LaRhIn2 (Cmcm): theory against experiment

Volume: calculated: MACE-MPA-0 (machine-learned potential) 23.7 Å³/atom; DFT (r2SCAN) 23.23 Å³/atom; DFT (PBEsol) 22.47 Å³/atom; r²SCAN+rVV10 22.86 Å³/atom; PET-OMat-S (machine-learned potential) 23.69 Å³/atom; SevenNet-l3i5 (machine-learned potential) 23.68 Å³/atom; hybrid DFT (HSE06) 23.12 Å³/atom; DFT (PBE) 23.64 Å³/atom; rev-vdW-DF2 23.5 Å³/atom; HISS 22.98 Å³/atom | experiment: 22.85 Å³/atom (diffraction)